| compound | symmetry | case | functional | remark | result | experiment |
|---|---|---|---|---|---|---|
| Lu2SiO5 | P21/c | -2.25% biaxial strain in the (001) plane | PBE | - | electron effective mass 0.53 mₑ | - |
| Fe6AuSn4 | R-3m | - | WC | - | average DOS within approximately ±0.4 eV of the Fermi level 0.661 states/eV per atom; spin polarization ratio near the Fermi energy -29.60 %; largest on-site spin moment 2.129 μB | - |
| NiO2 | Fd-3m | - | LDA | - | E_f -0.9 eV per atom | - |
| W3Ni2Al4 | C222 | - | SCAN | - | average DOS within approximately ±0.2 eV of the Fermi level 0.697 states/eV per atom | - |
| CoPd | P-6m2 | on the lattice of CoAg | PBEsol | - | net magnetic moment μ 1.1 μB per atom | unstrained CoPd (Fm-3m): saturation moment per atom 1.16 μB (extrapolated to 0 K and infinite field, magnetic induction) |
| HgLi5 | P-6m2 | - | PET-OMAD-S (machine-learned potential) | without LO-TO splitting | maximum zone-center phonon frequency (no LO-TO splitting) 321 cm⁻¹ | - |
| SrCu2As2 | P-3m1 | +2.4% biaxial strain in the (0001) plane | PBEsol | - | calculated band gap 0.0 eV | unstrained SrCu2As2 (I4/mmm): band gap 0 eV (metallic, no gap) |
| ZrS2 | I41/amd | - | GFN1-xTB (tight binding) | doubtful: it relaxed to a cell whose proportions differ from the given one's by over 8% | ΔE (vs. Fm-3m phase) -47.49 meV per atom | - |
| K2AgCoF6 | Fm-3m | +1% biaxial strain in the (001) plane | PBE | - | cell volume per atom 16 Å³ per atom | - |
| Co2PBr | P-6m2 | -0.5% biaxial strain in the (0001) plane | PBE | doubtful | average DOS within approximately ±0.2 eV of the Fermi level 0.480 states/eV per atom | - |
| ReSSe | - | freestanding sheet, on the lattice of WSSe | PBEsol | doubtful | vacuum work function 4.2 eV | - |
| Hf2Cd | I4/mmm | - | r²SCAN | - | cell volume per atom 22 Å³ per atom | - |
| Co4NiSi10 | R-3m | - | PBEsol | - | cell volume per atom 13 Å³ per atom | - |
| HfMoTiN3 | Imm2 | - | PBE+rVV10L | - | average DOS within approximately ±0.2 eV of the Fermi level 0.401 states/eV per atom | - |
| La3AgGeS7 | P63 | -1% biaxial strain in the (0001) plane | HSE06@PBE | - | calculated direct band gap 3.465 eV | unstrained La3AgGeS7 (hexagonal, P63): band gap 2.5 eV |
| HfZrMo2N4 | Pmm2 | - | r²SCAN | - | lattice constant a 2.996 angstrom; length of lattice vector b 5.566 angstrom; unit-cell parameter c 5.207 angstrom; calculated density 9.898 g/cm^3; nearest-neighbor distance averaged over all atoms 2.208 angstrom; shortest bond length from N to its first coordination sphere 2.196 angstrom | - |
| Mn3Co6Ga2Sb | P-3m1 | - | PET-OMat-S (machine-learned potential) | - | Voigt–Reuss–Hill shear modulus 92.02 GPa; E_VRH 236.4 GPa; elastic constant C11 329.2 GPa; elastic constant C12 117.3 GPa; elastic constant C13 99.77 GPa; elastic constant C33 351.2 GPa | - |
| calomel (HgCl) | - | +2% biaxial strain in the (100) plane, other dimensions held | LDA | - | electron effective mass 0.69 mₑ | - |
| Ba4GeSeTe4 | R3m | - | PW91 | - | E_f -1.6 eV per atom | - |
| NbRu | Cmmm | - | r²SCAN | doubtful: it includes the strain energy of another functional's geometry | E_f -0.1 eV per atom | - |
| AlTaO4 | P-4m2 | on the lattice of ScTaO4 | GW (G₀W₀@PBE) | - | calculated band gap 4.1 eV | - |
| ZrTiO4 | P-4m2 | at 2.5 GPa | PBEsol | - | cell volume per atom 10 Å³ per atom | - |
| HfFeSi | Pnma | - | PBE | - | E_f -0.8 eV per atom | - |
| BaSrCd4As4 | P-3m1 | at 0.5 GPa | PET-OMat-S+D3(BJ) (machine-learned potential) | - | cell volume per atom 26 Å³ per atom | - |